Computed values

Formula; Symmetry; Case; Theory; Remark; Result; experiment
rock-salt SrTe; Fm-3m; -1% uniaxial strain along [111]; DFT-PBE; -; V/N 38 Å3/atom; -
SiSSe; P3m1, No. 156; -; PBE+D3(BJ); -; "unit-cell parameter a 3.372 Å; c 5.880 Å; ρ_calc 3.990 g cm⁻³; mean NN distance 2.372 Å; shortest Se nearest-neighbour distance 2.429 Å; longest Se bond length in the first coordination shell 2.429 Å"; SiSSe (phase not stated): density = 2.63 g/cm³ (orthorhombic, shock-synthesised)
CuAg₂Co; P2/m, No. 10; -0.8% (010) biaxial strain; EAM (force field); -; "E(ε) − E(0) 1.245 meV/atom; average in-plane stress (tensile positive) -1.706 GPa"; -
HgZnSSe; P3m1; -; vdW-DF2; -; enthalpy of formation -0.6 eV per atom; -
ordered Ge₀.₅Si₀.₅C; P3m1, No. 156; +3.6% (11-20) biaxial strain; DFT-PBEsol; -; lowest zone-center optical phonon frequency (negative if imaginary) 200.5 cm^-1; -
ordered Ba₀.₅Sr₀.₅F₂; R-3m, No. 166; -; DFT-PBEsol; doubtful; directionally averaged hole effective mass (harmonic mean) 4.828 m_e; -
Ba2BiSbO6; Fm-3m; +1.2% biaxial strain in the (001) plane; DFT (r2SCAN); -; "ρ_calc 7.244 g cm⁻³; mean NN distance 2.237 Å; shortest O nearest-neighbour distance 1.984 Å; longest O bond length in the first coordination shell 2.011 Å; lattice strain perpendicular to the (001) planes -0.625 %"; -
titanium monosilicide; Cmmm, No. 65; -; DFT-PBEsol; -; "unit-cell parameter a 3.614 Å; b-axis length 4.132 Å; c 3.784 Å; ρ_calc 4.464 g cm⁻³; mean NN distance 2.616 Å; shortest Ti nearest-neighbour distance 2.616 Å"; TiSi (orthorhombic, Pnma): density = 4.24 g/cm³
Mg2HfSiP4; I-4; at 10 GPa; DFT-PBEsol; -; V/N 15 Å3/atom; -
epsilon-iron monosilicide; -; -; DFT-PBE; doubtful: it includes the strain energy of another functional's geometry; enthalpy of formation -0.4 eV per atom; formation enthalpy = -18.8 kcal/mol (293 K, aluminium solution calorimetry)
PbSnO3; Pm-3m; at 5 GPa; rev-vdW-DF2; doubtful; directionally averaged hole effective mass (harmonic mean) 1.416 m_e; -
Zn₃Cd₃C₂Te₂; Cmm2, No. 35; -; PET-OMAD-S (machine-learned potential); -; bulk modulus K 70 GPa; -
Au₄LaKO₈; I-4, No. 82; -; DFT-PBEsol; -; calculated Eg 1.5 eV; -
YSrNa₃Se₄; P-43m, No. 215; -; PET-OMat-S (machine-learned potential); -; bulk modulus K 30 GPa; -
tetragonal BTO; -; +1% (110) biaxial strain; MACE-MPA-0+D3(BJ) (machine-learned potential); -; V/N 13 Å3/atom; unstrained BaTiO3 (P4mm): volume = 12.85 Å³/atom (diffraction)
MoW₃S₄Se₄; P3m1, No. 156; uniaxial strain ∥ [1-100]: +1.2%; GFN1-xTB (tight binding); doubtful; directionally averaged hole effective mass (harmonic mean) 1.791 m_e; -
Sn₄InPdAu₂; P2/m, No. 10; -0.75% (001) biaxial strain; DFT (r2SCAN); -; "longest Pd bond length in the first coordination shell 2.774 Å; lattice strain perpendicular to the (001) planes 1.016 %"; -
GaInSSe; P3m1, No. 156; -1.2% (0001) biaxial strain; PBE0@PBE; -; calculated Eg (direct) 2.209 eV; -
Bi₄Au₂YLa; P4mm, No. 99; uniaxial strain ∥ [100]: +2%; DFT-PBEsol; -; "density of states within about 0.2 eV of the Fermi energy 0.422 states/eV per atom; E(ε) − E(0) 1.490 meV/atom; σ_uniaxial (tensile > 0) 1.025 GPa"; -
AlGa₂YN₄; Pm, No. 6; -0.8% (001) biaxial strain; DFT (LDA); -; "unit-cell parameter a 5.171 Å; b-axis length 3.251 Å; c 5.804 Å; ρ_calc 5.298 g cm⁻³; mean NN distance 1.923 Å; shortest Y nearest-neighbour distance 2.115 Å"; -
aluminum nitride; P6₃/mmc, No. 194; -; MACE-MPA-0 (machine-learned potential); doubtful: it includes the strain energy of another functional's geometry; enthalpy of formation -0.9 eV per atom; AlN (hexagonal, P63mc): formation enthalpy = -318.6 kJ/mol
MoNbGe₂Si₂; Pm, No. 6; -1.5% (001) biaxial strain; DFT-PBEsol; -; density of states within about 0.4 eV of the Fermi energy 0.316 states/eV per atom; -
TiNb₂Hf₂C₅; I4mm, No. 107; at 8 GPa; DFT-PBE; -; density of states within about 0.2 eV of the Fermi energy 0.272 states/eV per atom; -
ordered CdSe₀.₂₅Te₀.₇₅; P3m1, No. 156; +2% (0001) biaxial strain, out-of-plane dimension fixed; bond-order (force field); -; "E(ε) − E(0) 7.323 meV/atom; average in-plane stress (tensile positive) 1.734 GPa"; -
ZnCNi3; Pm-3m; -; DFT (LDA); -; calculated Eg 0.0 eV; -
B2NSb; P-4m2; -; DFT-PBE; -; V/N 12 Å3/atom; -
Zn₂PdTi; Fm-3m, No. 225; -; DFT (r2SCAN); -; "density of states within about 0.2 eV of the Fermi energy 0.478 states/eV per atom; average vF 3.269 10⁵ m/s"; -
Ga₂Sc₂As₃N; I4/mmm, No. 139; -; DFT (r2SCAN); -; enthalpy of formation -0.7 eV per atom; -
PdCoK₂F₆; P4/mmm, No. 123; -; DFT-PBEsol; -; enthalpy of formation -2.0 eV per atom; -
SnFe₃; Fm-3m, No. 225; AFM stacking of FM (110) layers; DFT (r2SCAN); -; magnetic moment per atom 0.0 μ_B/atom; SnFe3 (P63/mmc): net moment = 1.7 μB/atom (at 2 K, by SQUID magnetometry, on a single crystal)
AlInScN₃; P3m1, No. 156; -; revPBE; -; calculated Eg 1.7 eV; -
ordered Ta₀.₅Nb₀.₅N; P4/mmm, No. 123; -; DFT-PBEsol; doubtful; density of states within about 0.2 eV of the Fermi energy 0.461 states/eV per atom; -